Computed values

Q: What does DFT (PBE) give for CoFe (Cmmm) (+0.5% uniaxial strain along [001])?
A: The DOS near EF (about ±0.2 eV) is 0.861 states/eV per atom, the mean Fermi velocity ⟨vF⟩ is 3.599 10⁵ m/s, the spin polarization P close to the Fermi level is -61.21 % and the highest spin magnetic moment among all atomic sites is 2.531 Bohr magnetons.
As measured, unstrained Fe0.5Co0.5 (B2, Pm-3m) has an ordered moment of 3 μB (for Fe, ordered alloy, approximate value, polarised neutron diffraction).

Task: estimate the DFT-LDA result for a sheet of NbS2Br2.
Answer: electron affinity χ 4.3 eV

Task: estimate the MACE-MPA-0+D3(BJ) (machine-learned potential) result for AlInO6Sc2 (R3) (R3 order with 77% unlike pairs).
Answer: ΔE relative to the R3 ordered structure (54% unlike pairs) 9.529 meV per atom

Q: What does PBE+D3(BJ) give for Cd3Na2Se4 (P-43m)?
A: The ΔHf is -0.7 eV per atom.

Q: What does DFT (PBEsol) give for gray antimony (Sb) (+1% biaxial strain in the (0001) plane) (remark: doubtful: the k-mesh, or the interpolation on it, may be too coarse)?
A: The DOS near EF (about ±0.2 eV) is 0.068 states/eV per atom.

Task: estimate the r2SCAN meta-GGA result for CoNiSi4 (P4/mmm) (+1% uniaxial strain along [001]).
Answer: DOS near EF (about ±0.2 eV) 0.186 states/eV per atom

Q: What does vdW-DF-C09 give for a sheet of HfSSe (remark: doubtful)?
A: The VBM depth below vacuum is 5.9 eV.

Task: estimate the r2SCAN meta-GGA result for Al3GaO6 (R3).
Answer: computed minimum vertical band gap 5.392 eV
Experimentally, Al3GaO6 (alloy, R-3c) has a band gap of 7.88 eV (film, XPS energy-loss onset).

Task: estimate the DFT (PBE) result for VCoP2S6 (C2).
Answer: highest spin magnetic moment among all atomic sites 2.182 Bohr magnetons

Q: What does optB88-vdW give for CoNiO4Pd2 (P2/m)?
A: The computed energy band gap is 0.0 eV.

Task: estimate the DFT-LDA result for a sheet of OSn (+1.5% uniaxial strain in its plane, at right angles to a shortest lattice vector).
Answer: computed minimum vertical band gap 2.895 eV

Q: What does PET-OMAD-S (machine-learned potential) give for Hf2NbVSi4 (Pmmm)?
A: The cell volume per atom is 16 Å³/atom.

Q: What does MACE-MPA-0 (machine-learned potential) give for CdZn5O6 (Cm)?
A: The cell volume per atom is 13 Å³/atom.

Q: What does r2SCAN meta-GGA give for D022 Al3Ti?
A: The DOS near EF (about ±0.2 eV) is 0.410 states/eV per atom and the mean Fermi velocity ⟨vF⟩ is 4.945 10⁵ m/s.

Task: estimate the DFT (PBEsol) result for Cd4ZnSeS4 (Cm) (-2.4% uniaxial strain along [010]).
Answer: E_strain 2.568 meV per atom and tension-positive uniaxial stress -1.356 GPa

Q: What does r2SCAN meta-GGA give for antifluorite Li2O (+0.8% biaxial strain in the (111) plane)?
A: The E_strain is 0.580 meV per atom and the ⟨σ∥⟩ (tension positive) is 1.553 GPa.

Q: What does revPBE+D3(BJ) give for Hg3SSeTe (P3m1)?
A: The computed energy band gap is 0.0 eV.

Task: estimate the PET-OMAD-S (machine-learned potential) result for SeSn3Te2 (P-3m1) (-2.25% biaxial strain in the (0001) plane).
Answer: cell volume per atom 29 Å³/atom

Q: What does PET-OMat-S (machine-learned potential) give for Li2PdO2 (Immm) (+3% biaxial strain in the (100) plane)?
A: The min. optical phonon freq. at Γ (imag. as negative) is 215.2 cm^-1.

Q: What does DFT (PBEsol) give for AsGaInSb (R3m) (remark: without LO-TO splitting)?
A: The highest-frequency Γ mode without LO–TO splitting is 240 cm^-1.

Task: estimate the DFT (PBE) result for FeMn3Sb4 (P2/m).
Answer: DOS near EF (about ±0.2 eV) 0.799 states/eV per atom, spin polarization P close to the Fermi level -27.09 % and highest spin magnetic moment among all atomic sites 3.221 Bohr magnetons

Q: What does PBEsol+D3 give for Zn4SeTe3 (R3m)?
A: The computed energy band gap is 0.7 eV.

Q: What does r2SCAN+D4 give for In3S3Sb (R3c) (remark: doubtful: it includes the strain energy of another functional's geometry)?
A: The ΔHf is -0.5 eV per atom.

Q: What does r2SCAN meta-GGA give for a sheet of CaH2O2 (-3% biaxial strain in its plane) (remark: without LO-TO splitting)?
A: The highest-frequency Γ mode without LO–TO splitting is 3897 cm^-1.

Task: estimate the MACE-MPA-0 (machine-learned potential) result for La3YO6 (P3m1) (-3% uniaxial strain along [1-100]).
Answer: cell volume per atom 16 Å³/atom

Q: What does PET-MAD-S 1.6 (machine-learned potential) give for AsGaInP (R3m) (-0.75% biaxial strain in the (0001) plane) (remark: without LO-TO splitting)?
A: The highest-frequency Γ mode without LO–TO splitting is 320 cm^-1.

Task: estimate the DFT (PBE) result for Nb2O6PbSr (P4/mmm) (+2.4% biaxial strain in the (001) plane).
Answer: cell volume per atom 14 Å³/atom

Q: What does SevenNet-l3i5 (machine-learned potential) give for AsCu8Sb3 (P4mm) (remark: without LO-TO splitting)?
A: The highest-frequency Γ mode without LO–TO splitting is 194 cm^-1.

Task: estimate the HSE03 result for MgOP4Sc4 (P-43m).
Answer: computed minimum vertical band gap 0.486 eV

Q: What does DFT-LDA give for Cl8Li6Ni (Fm-3m)?
A: The cell volume per atom is 16 Å³/atom.

Q: What does r2SCAN meta-GGA give for a sheet of Mo2S3Se (+0.75% uniaxial strain along a shortest lattice vector) (remark: doubtful)?
A: The electron affinity χ is 4.1 eV.

Q: What does MACE-MPA-0 (machine-learned potential) give for InGa2AlO6 (Cm) (+1% uniaxial strain along [001])?
A: The cell volume per atom is 11 Å³/atom.